DFT results

MACE-MPA-0 (machine-learned potential) run on brookite O2Ti (#61) finished: cell volume per atom = 11.1 Å³/atom [measured: volume = 10.72 Å³/atom (diffraction)]
r2SCAN run on Cd2ZnSeTe2 (P3m1), As substituting for Se, 1 in 4 finished: calculated largest energy gap near the Fermi level = 1.083 eV, calculated HOMO-LUMO gap = 0.000 eV
PBE+D3(BJ) run on PtSeTe (#156), substitutional P impurity at the Se site, 16.7% P substitution finished: lattice constant a = 3.902 Å, length of lattice vector c = 4.871 Å, average bond length at the dopant site (3 nearest neighbors) = 2.451 Å, relative change in volume per atom = -1.668 %
optB88-vdW run on MoS4Zr (#187), neutral S vacancy defect (next to 3 Mo), 24-atom host supercell (remark: doubtful) finished: DOS within ~0.4 eV of E_F = 0.334 states/eV per atom
PBEsol run on Al5As2Sb3(100) surface (#119), 6.3 Å thin film (remark: doubtful) finished: WF = 4.89 eV
HSE06@PBE run on AlH4Li (#88), neutral Al-on-Li antisite, 60-atom host supercell finished: calculated largest energy gap near the Fermi level = 2.900 eV, calculated HOMO-LUMO gap = 1.596 eV
r2SCAN run on Si2Zr(001) surface (#63), 9.2 Å thin film finished: DOS within ~0.2 eV of E_F = 0.361 states/eV per atom
LAK run on GePd6Si2 (#157), neutral Pd vacancy defect (11-fold site), 27-atom host supercell finished: DOS within ~0.4 eV of E_F = 0.221 states/eV per atom
PBEsol run on tetragonal O2Zr, -0.5% biaxial strain in the (001) plane finished: lattice constant a = 3.569 Å, length of lattice vector c = 5.187 Å [measured: unstrained O2Zr (tetragonal, P42/nmc): a = 5.11 Å (face-centred fluorite-type cell)]
PBEsol run on CCdSc3 (#221) (remark: doubtful) finished: DOS within ~0.4 eV of E_F = 0.902 states/eV per atom
revPBE run on bcc In(001) surface, 5.7 Å thin film finished: calculated band-gap energy = 0.00 eV [measured: bulk In (I4/mmm): band gap = 0 eV (a metal, no gap)]
PBEsol run on TiAg3 (Pm-3m), Hf substituting for Ti, 12.5% Hf finished: lattice constant a = 4.092 Å, average bond length at the dopant site (12 nearest neighbors) = 2.904 Å, relative change in volume per atom = 0.838 %
PET-OMat-S (machine-learned potential) run on nickeline (AsNi) (#194) finished: formation energy per atom = -0.28 eV per atom [measured: formation enthalpy = -73.291 kJ/mol (single crystal, 298.15 K)]
PBEsol run on C2Mo3N2Ti (#164), substitutional O impurity at the C site, 25% O substitution finished: DOS within ~0.4 eV of E_F = 0.398 states/eV per atom
PBEsol run on La2MoN4Ti (#187), substitutional S impurity at the N site (next to 3 La, 1 N and 3 Ti), substitution level 1/16 finished: ΔE_sub = 1.00 eV
PBEsol run on α-GeTe, substitutional I impurity at the Te site, substitution level 1/16 finished: lattice constant a = 4.152 Å, length of lattice vector c = 10.47 Å, average bond length at the dopant site (6 nearest neighbors) = 3.079 Å, relative change in volume per atom = 0.101 %
WC run on β-BeO(001) surface, 8.1 Å thin film finished: E_vac − E_VBM = 6.77 eV
r²SCAN+rVV10 run on 2H graphite (C), nanosheet, 1L finished: cleaving energy = 0.37 J/m2
PBE run on AlInN3Sc (#156), neutral In vacancy defect, 24-site supercell, all Δμ = 0 relative to the elemental phases (remark: doubtful: it includes the strain energy of another functional's geometry) finished: formation energy E_f = 3.49 eV
HSE06@PBE run on GaAlN2 (P3m1), (11-20) surface, 4.7 Å film finished: calculated band-gap energy = 2.83 eV
PBEsol run on In2ScAlAs4 (P3m1), (11-20) surface, 8.4 Å film finished: electron affinity χ = 3.99 eV
rSCAN run on SeTeZr (#160) (remark: doubtful: the gap is so narrow that the bands may be crossed or inverted) finished: calculated band-gap energy = 0.12 eV
r²SCAN+D3(BJ)-ATM run on ThOs2B2 (Fddd), Zr substituting for Th, 1 in 6 finished: DOS within ~0.4 eV of E_F = 0.330 states/eV per atom
PET-OMat-S (machine-learned potential) run on wurtzite CdTe (P63mc), (11-20) surface, 9.2 Å film finished: E_surf = 0.16 J/m2